## ErRePt₄ [F-43m]
PET-OMat-S (machine-learned potential) results
volume: 17.6 Å³ per atom

## gallium sesquioxide [R-3]
GGA-PBEsol results
volume: 10.2 Å³ per atom
observed: Ga2O3 (C2/m): volume 10.44 Å³/atom (273 K, diffraction)

## brannerite-type copper(II) metavanadate [C2/m]
LAK results
remark: not the ground state; doubtful
electron effective mass m*: 2.52 m_e

## NbSb₂O₆ [Pbca]
GGA-PBEsol results
formation energy per atom: -1.79 eV per atom

## V2PAsS6 [Cm]
PBE+D3(BJ) results
cell parameter a: 5.977 Å
lattice constant b: 10.65 Å
cell length c: 6.452 Å
mass density: 3.433 g/cm3
mean distance to the closest neighbouring atom: 2.233 Å
lattice parameter β (conventional cell): 109.6 deg

## HfNbSi₄ [Amm2]
GGA-PBE results
remark: doubtful: it includes the strain energy of another functional's geometry
formation energy per atom: -0.46 eV per atom

## scandium sesquiselenide [Pnma]
GGA-PBE results
remark: doubtful: the gap is so narrow that the bands may be inverted
electron effective mass m*: 0.66 m_e

## KI [Fm-3m], -1.5% uniaxial strain along [110], other dimensions held
GGA-PBEsol results
static dielectric constant ε0: 5.3
observed: unstrained KI (Fm-3m): static permittivity 5.1